Formula & Space group & Functional & Volume [Å³/atom] & experimental value \\
\hline
VMnLa$_2$O$_6$ & C2/m & r2SCAN+rVV10 & 12.2 & - \\
BiYTe$_3$ & P2$_1$/m & r2SCAN+rVV10 & 35.1 & - \\
Ca5Pt9Si4 & R-3m & r2SCAN & 17.6 & - \\
Co$_2$Mg$_4$GeO$_8$ & P3m1 & r2SCAN+U & 9.9 & - \\
H$_2$Si$_2$CO$_3$ & C2 & HSE06 & 11.7 & - \\
BaLi$_4$Te$_3$ & P4/mmm & PBEsol & 25.5 & - \\
NaLi$_3$S$_2$O$_8$ & P1 & HSE06 & 12.3 & - \\
SrNiO$_3$ (strontium nickelate) & R$\bar{3}$m & r2SCAN & 11.3 & - \\
orthorhombic thallium(I) bromide & - & r2SCAN+rVV10 & 32.7 & TlBr (Pm-3m): volume = 31.52 Å³/atom (diffraction) \\
InP$_3$ (indium triphosphide) & R$\bar{3}$m & PBE & 20.8 & volume = 19.79 Å³/atom (diffraction) \\
ThSbN & I4/mmm & r2SCAN & 23.6 & - \\
GaIrOsZr & F$\bar{4}$3m & r2SCAN & 15.7 & - \\
Pb$_8$BeMn$_8$O$_{32}$B$_7$ & P1 & r2SCAN+U & 12.4 & - \\
Li$_6$NBr$_3$ & I4/m & r2SCAN & 17.7 & Li6NBr3 (Fm-3m): volume = 17.59 Å³/atom (diffraction) \\
AlKICl$_3$ & P2$_1$2$_1$2$_1$ & r2SCAN & 33.1 & - \\
Pd$_2$W$_3$Ta$_{11}$Se$_2$ & P4mm & r2SCAN+rVV10 & 17.4 & - \\